## Mo2VReS8 (Pmm2), (010) biaxial strain, ε = +3%
PBE+D3(BJ) results
calculated band gap E<sub>g</sub>: 0.00 eV

## Fe<sub>2</sub>Pd<sub>3</sub>Pt<sub>3</sub> (P4mm), +2.4% (001) biaxial strain
GGA-PBEsol results
calculated band gap E<sub>g</sub>: 0.00 eV

## KLiNbO<sub>6</sub>Ta (R3)
GGA-PBE results
calculated band gap E<sub>g</sub>: 2.64 eV

## AlGaInP<sub>3</sub> (P3m1), -2% (0001) biaxial strain
TASK results
calculated band gap E<sub>g</sub>: 1.98 eV

## cubic O<sub>3</sub>Y<sub>2</sub> (Ia-3)
HSE06 results
calculated band gap E<sub>g</sub>: 5.74 eV
measured: band gap 5.6 eV (cubic)

## ω-Ta (P6/mmm)
LDA results
calculated band gap E<sub>g</sub>: 0.00 eV
measured: Ta (Im-3m): band gap 0 eV (a metal, no gap)

## cubic Br<sub>3</sub>CsPb (Pm-3m), at 0.5 GPa
GGA-PBEsol results
calculated band gap E<sub>g</sub>: 1.53 eV

## BN (P-6m2), +4.5% (0001) biaxial strain
HSE06@PBE results
calculated band gap E<sub>g</sub>: 5.39 eV
measured: unstrained BN (P-6m2): optical gap 6.04 eV (deep-UV cryogenic micro-photoluminescence of the exciton)

## SSe<sub>2</sub>Zn<sub>3</sub> (Cmc2<sub>1</sub>), -4.5% biaxial strain in (100), no Poisson relaxation
HSE06@PBE results
calculated band gap E<sub>g</sub>: 3.10 eV

## Na5CoSO2 (P4/mmm), (001) biaxial strain, ε = -1.5%
PBE0 results
calculated band gap E<sub>g</sub>: 3.25 eV

## rock-salt AgCl (Fm-3m), -3% biaxial strain in (111), no Poisson relaxation
HSE06@PBE results
calculated band gap E<sub>g</sub>: 2.31 eV
measured: unstrained AgCl (rock-salt, Fm-3m): band gap 3.2 eV (300 K, indirect)

## 2H-WS2 (P63/mmc)
GW (G0W0@PBE) results
calculated band gap E<sub>g</sub>: 1.46 eV
measured: band gap 1.35 eV (2H, single crystal, 300 K, indirect, optical absorption)

## MgO<sub>6</sub>Zn<sub>5</sub> (R3), +1% (0001) biaxial strain
vdW-DF-cx results
calculated band gap E<sub>g</sub>: 1.22 eV

## Re3VS5Se3 (P3m1)
optB86b-vdW results
calculated band gap E<sub>g</sub>: 0.00 eV

## AuGaSe<sub>2</sub> (P4/nmm)
GGA-PBE results
calculated band gap E<sub>g</sub>: 0.00 eV

## N<sub>3</sub>Sc<sub>2</sub>Y (C2/m), ε_[010] = -1.5%, uniaxial
GGA-PBE results
calculated band gap E<sub>g</sub>: 0.00 eV